First-principles data

Formula; Space group; System; Theory; Result; measured
Nb5RuSiGe; P-4m2; 2 + 2 superlattice; DFT-r2SCAN; "volumetric mass density 8.603 g/cm3; average nearest-neighbor distance ⟨d_NN⟩ 2.586 Å; a-axis length 5.050 Å; cell parameter along the c axis 10.09 Å; mean interatomic distance between germanium and its 12 nearest neighbouring atoms 2.830 Å; mean interatomic distance between silicon and its 12 nearest neighbouring atoms 2.814 Å"; -
tetragonal CaRu₂SiGe; I4mm; -; DFT-r2SCAN; "volumetric mass density 6.523 g/cm3; average nearest-neighbor distance ⟨d_NN⟩ 2.541 Å; a-axis length 4.225 Å; cell parameter along the c axis 9.784 Å; mean interatomic distance between ruthenium and its 4 nearest neighbouring atoms 2.395 Å"; -
cubic Zr₆Al₂BC; Fm3̄m; (1,1) superlattice; DFT-r2SCAN; "volumetric mass density 5.448 g/cm3; average nearest-neighbor distance ⟨d_NN⟩ 2.460 Å; a-axis length 9.130 Å; mean interatomic distance between carbon and its 6 nearest neighbouring atoms 2.263 Å; mean interatomic distance between boron and its 6 nearest neighbouring atoms 2.302 Å"; -
tetragonal MgCoPtIn; P4/mmm; (1,1) superlattice; DFT-r2SCAN; "volumetric mass density 10.69 g/cm3; average nearest-neighbor distance ⟨d_NN⟩ 2.674 Å; a-axis length 4.262 Å; cell parameter along the c axis 6.724 Å; mean interatomic distance between cobalt and its 8 nearest neighbouring atoms 2.643 Å; mean interatomic distance between platinum and its 8 nearest neighbouring atoms 2.789 Å"; -
tetragonal Mg₂LiY; P4/mmm; (4,4) superlattice; DFT-r2SCAN; "volumetric mass density 2.463 g/cm3; average nearest-neighbor distance ⟨d_NN⟩ 3.132 Å; a-axis length 3.620 Å; cell parameter along the c axis 29.73 Å; mean interatomic distance between yttrium and its 8 nearest neighbouring atoms 3.300 Å; mean interatomic distance between lithium and its 8 nearest neighbouring atoms 3.037 Å"; -
tetragonal Pt₂Al; I4/mmm; -; DFT-r2SCAN; "volumetric mass density 15.84 g/cm3; average nearest-neighbor distance ⟨d_NN⟩ 2.585 Å; a-axis length 2.847 Å; cell parameter along the c axis 10.80 Å; mean interatomic distance between platinum and its 14 nearest neighbouring atoms 2.896 Å"; -
orthorhombic RuPt₄Au; Amm2; -; DFT-PBEsol; "volumetric mass density 19.73 g/cm3; average nearest-neighbor distance ⟨d_NN⟩ 2.706 Å; a-axis length 4.587 Å; lattice constant b 2.737 Å; cell parameter along the c axis 14.46 Å; mean interatomic distance between gold and its 12 nearest neighbouring atoms 2.804 Å"; -
Heusler TiCo2Sn; Fm-3m; -; DFT-PBEsol; "volumetric mass density 8.719 g/cm3; average nearest-neighbor distance ⟨d_NN⟩ 2.601 Å; a-axis length 6.006 Å; mean interatomic distance between titanium and its 8 nearest neighbouring atoms 2.601 Å"; density 8.49 g/cm³ (AlCu2Mn type, X-ray density), a = 6.072 Å (295 K, X-ray powder diffraction)
orthorhombic Ta₆AlGa; Amm2; (1,1) superlattice; DFT-r2SCAN; "volumetric mass density 14.22 g/cm3; average nearest-neighbor distance ⟨d_NN⟩ 2.775 Å; a-axis length 4.662 Å; lattice constant b 6.211 Å; cell parameter along the c axis 9.535 Å; mean interatomic distance between aluminum and its 12 nearest neighbouring atoms 2.914 Å"; -
orthorhombic SnGeSe₄; P222₁; (2,2) superlattice; DFT-r2SCAN; "volumetric mass density 4.627 g/cm3; average nearest-neighbor distance ⟨d_NN⟩ 2.428 Å; a-axis length 6.036 Å; lattice constant b 10.04 Å; cell parameter along the c axis 6.005 Å; mean interatomic distance between germanium and its 4 nearest neighbouring atoms 2.374 Å"; -
tetragonal Ir₂Co₂SiGe; P4/nmm; (2,2) superlattice; DFT-r2SCAN; "volumetric mass density 12.94 g/cm3; average nearest-neighbor distance ⟨d_NN⟩ 2.371 Å; a-axis length 3.604 Å; cell parameter along the c axis 11.92 Å; mean interatomic distance between silicon and its 9 nearest neighbouring atoms 2.452 Å; mean interatomic distance between germanium and its 9 nearest neighbouring atoms 2.491 Å"; -
LaPdAlGa; C2/m; 2 + 2 superlattice; DFT-r2SCAN; "volumetric mass density 6.579 g/cm3; average nearest-neighbor distance ⟨d_NN⟩ 2.701 Å; a-axis length 17.99 Å; lattice constant b 4.422 Å; cell parameter along the c axis 8.680 Å; β (conventional cell) 90.11 deg"; -
rhombohedral RbAlAsH; R3m; -; DFT-HSE06; "volumetric mass density 3.356 g/cm3; average nearest-neighbor distance ⟨d_NN⟩ 2.136 Å; a-axis length 4.087 Å; cell parameter along the c axis 19.33 Å; mean interatomic distance between arsenic and its 3 nearest neighbouring atoms 2.486 Å"; -
orthorhombic Zr₄C₃S; Cmmm; -; DFT-r2SCAN; "volumetric mass density 6.300 g/cm3; average nearest-neighbor distance ⟨d_NN⟩ 2.363 Å; a-axis length 6.927 Å; lattice constant b 9.700 Å; cell parameter along the c axis 3.397 Å; mean interatomic distance between zirconium and its 6 nearest neighbouring atoms 2.429 Å"; -
KNaCu2Se2; P-3m1; -; DFT-PBEsol; "volumetric mass density 4.447 g/cm3; average nearest-neighbor distance ⟨d_NN⟩ 2.657 Å; a-axis length 4.100 Å; cell parameter along the c axis 8.903 Å; mean interatomic distance between selenium and its 3 nearest neighbouring atoms 2.368 Å"; -
orthorhombic FeNiCo₆Al₄; Pmmm; (2,2) superlattice; DFT-PBEsol; "volumetric mass density 7.188 g/cm3; average nearest-neighbor distance ⟨d_NN⟩ 2.420 Å; a-axis length 2.834 Å; lattice constant b 8.369 Å; cell parameter along the c axis 11.22 Å; mean interatomic distance between iron and its 8 nearest neighbouring atoms 2.405 Å"; -
Sn6TeSe; Pmm2; 2 + 2 superlattice; DFT-PBEsol; "volumetric mass density 6.849 g/cm3; average nearest-neighbor distance ⟨d_NN⟩ 2.995 Å; cell parameter along the c axis 17.07 Å; mean interatomic distance between selenium and its 6 nearest neighbouring atoms 2.973 Å; mean interatomic distance between tellurium and its 6 nearest neighbouring atoms 3.092 Å"; -
AgCu3Au3In; P-6m2; 1 + 1 superlattice; DFT-r2SCAN; "volumetric mass density 13.07 g/cm3; average nearest-neighbor distance ⟨d_NN⟩ 2.772 Å; a-axis length 5.739 Å; cell parameter along the c axis 4.471 Å; mean interatomic distance between copper and its 12 nearest neighbouring atoms 2.822 Å; mean interatomic distance between gold and its 12 nearest neighbouring atoms 2.824 Å"; -
tetragonal Zr₈Rh₂FeNi; P422; (1,1) superlattice; DFT-r2SCAN; "volumetric mass density 7.556 g/cm3; average nearest-neighbor distance ⟨d_NN⟩ 2.739 Å; a-axis length 6.420 Å; cell parameter along the c axis 5.600 Å; mean interatomic distance between iron and its 10 nearest neighbouring atoms 2.742 Å; mean interatomic distance between nickel and its 10 nearest neighbouring atoms 2.800 Å"; -
TiNbMoRu4Ag; P4/mmm; 1 + 1 superlattice; DFT-r2SCAN; "volumetric mass density 10.26 g/cm3; average nearest-neighbor distance ⟨d_NN⟩ 2.678 Å; a-axis length 4.394 Å; cell parameter along the c axis 6.274 Å; mean interatomic distance between niobium and its 8 nearest neighbouring atoms 2.655 Å; mean interatomic distance between titanium and its 8 nearest neighbouring atoms 2.745 Å"; -
monoclinic BaSrCoGe; Pm; (1,1) superlattice; DFT-r2SCAN; "volumetric mass density 4.487 g/cm3; average nearest-neighbor distance ⟨d_NN⟩ 2.817 Å; a-axis length 7.264 Å; lattice constant b 4.218 Å; cell parameter along the c axis 8.928 Å; β (conventional cell) 105.3 deg"; -
tetragonal GdYIn₂Al₄; P4/mmm; (2,2) superlattice; DFT-PBEsol; "volumetric mass density 5.904 g/cm3; average nearest-neighbor distance ⟨d_NN⟩ 3.059 Å; a-axis length 4.380 Å; cell parameter along the c axis 17.12 Å; mean interatomic distance between yttrium and its 12 nearest neighbouring atoms 3.073 Å; mean interatomic distance between gadolinium and its 12 nearest neighbouring atoms 3.074 Å"; -
monoclinic Al₂Ga₂Se₃STe₂; Pm; (2,2) superlattice; DFT-HSE06; "volumetric mass density 4.207 g/cm3; average nearest-neighbor distance ⟨d_NN⟩ 2.407 Å; a-axis length 7.290 Å; lattice constant b 7.275 Å; cell parameter along the c axis 10.69 Å; β (conventional cell) 91.58 deg"; -
orthorhombic Mn₂FePb₃; Cmmm; -; DFT-PBEsol; "volumetric mass density 11.34 g/cm3; average nearest-neighbor distance ⟨d_NN⟩ 2.717 Å; a-axis length 5.411 Å; lattice constant b 9.321 Å; cell parameter along the c axis 4.573 Å; mean interatomic distance between lead and its 6 nearest neighbouring atoms 2.744 Å"; -